Computed values

With r²SCAN, we obtain for Au5Hf (space group C2/m) an average volume per atom of 18.1 Å^3/atom.
Calculations on Sc2In4O9 (space group P-3c1) with r2SCAN+rVV10 yield an average volume per atom of 12.3 Å^3/atom.
With r²SCAN, we obtain for Gd2O2Se (space group P-3m1) an average volume per atom of 18.0 Å^3/atom. Measurements on it find a volume of 17.81 Å³/atom (diffraction).
Calculations on Mn3Ni2O8 (space group C2/m) with PBEsol yield an average volume per atom of 9.4 Å^3/atom.
Calculations on Cd2Pd5Tl (space group I4/mmm) with r²SCAN yield an average volume per atom of 16.7 Å^3/atom.
Calculations on BaNa2O7Ta2 (space group I4/mmm) with r2SCAN+rVV10 yield an average volume per atom of 13.5 Å^3/atom.
Calculations on BaYCuS3 (space group Cmcm) with r2SCAN+rVV10 yield an average volume per atom of 22.8 Å^3/atom.
Calculations on F64H16Na16Pt7Zr (space group C2/m) with r²SCAN yield an average volume per atom of 11.5 Å^3/atom.